DFT results

Calculations on the sodium manganese tin selenide Na2MnSnSe4 (space group P-4) with r2SCAN yield a maximum atom-resolved spin moment of 4.403 μ_B.

With LDA+U, we obtain for a 2D sheet of nickel bismuth fluoride NiBi2F8 a maximum atom-resolved spin moment of 1.757 μ_B.

With CAM-B3LYP, we obtain for a tantalum-on-aluminum substitution (Ta(Al)) in rhombohedral AlLaO3 (on 1 of 8 sublattice sites) (remark: doubtful: differences from other cells or methods may come from unequal k-meshes, smearings or other settings) a maximum atom-resolved spin moment of 1.234 μ_B.

Calculations on FeNiSnO4 (space group Imma) with HSE06 yield a maximum atom-resolved spin moment of 3.625 μ_B.

With r2SCAN, we obtain for the (11-20) surface of MgLa2MnO6 (space group R-3) (8.2 Å film) (remark: doubtful: the result may have an error that comes from the set-up or the analysis) a maximum atom-resolved spin moment of 2.570 μ_B.

With r2SCAN, we obtain for a neutral gallium vacancy (V(Ga)) (site 4 of 7) in Ga7P6Sb (space group R3m) (cell size N_atoms = 42) a maximum atom-resolved spin moment of 0.340 μ_B.

With HLE17, we obtain for CoB2SnO6 (space group R-3) a maximum atom-resolved spin moment of 2.697 μ_B.

With r2SCAN, we obtain for BiNiAsO5 (space group P-1) a maximum atom-resolved spin moment of 1.698 μ_B.

With r²SCAN+D3(BJ), we obtain for a nitrogen-on-oxygen substitution (N(O)) (site 2 of 2) in LuH2O2Cl (space group Pnma) (6.25% N-doped) (remark: doubtful: the result may have an error that comes from the set-up or the analysis) a maximum atom-resolved spin moment of 0.255 μ_B.

Calculations on PrSr2SbO6 (space group P21/c) with PBEsol+SOC (remark: doubtful) yield a maximum atom-resolved spin moment of 1.781 μ_B and a largest magnitude of the atomic orbital moment μ_L of 1.313 μ_B.

With vdW-DF-C09, we obtain for an yttrium-on-barium substitution (Y(Ba)) in laurionite-type BaHOI (on 1 of 8 sublattice sites) (remark: doubtful: differences from other cells or methods may come from unequal k-meshes, smearings or other settings) a maximum atom-resolved spin moment of 0.610 μ_B.

Calculations on the (101) facet of V-Fe-Al compound V4Fe5Al (space group P4/mmm) (11.1 Å thick) with r²SCAN+rVV10 (remark: doubtful) yield a maximum atom-resolved spin moment of 2.960 μ_B.

In experiments on Sr2ScRuO6 (P21/c), the ordered moment is 1.97 μB (for Ru, 3 K, neutron powder diffraction). Calculations on the strontium scandium ruthenium oxide Sr2ScRuO6 (space group R-3) with SOGGA (remark: not the ground state; doubtful: the moment doesn't fit the electron count, so bands are partly filled on this k-mesh) yield a maximum atom-resolved spin moment of 1.849 μ_B.

Calculations on the magnesium vanadium oxide MgVO3 (space group Cmcm) with mBJ yield a maximum atom-resolved spin moment of 0.923 μ_B.

Calculations on the (001) facet of lanthanum chromium sulfide LaCrS3 (space group Pnma) (19.4 Å thick) with GAM yield a maximum atom-resolved spin moment of 3.247 μ_B.

When KCrS2 (R-3m) is measured, the ordered moment is 3.04 μB (for Cr, powder neutron diffraction). With HSE06+SOC, we obtain for the potassium chromium sulfide KCrS2 (space group P-3m1) a maximum atom-resolved spin moment of 3.094 μ_B and a largest magnitude of the atomic orbital moment μ_L of 0.031 μ_B.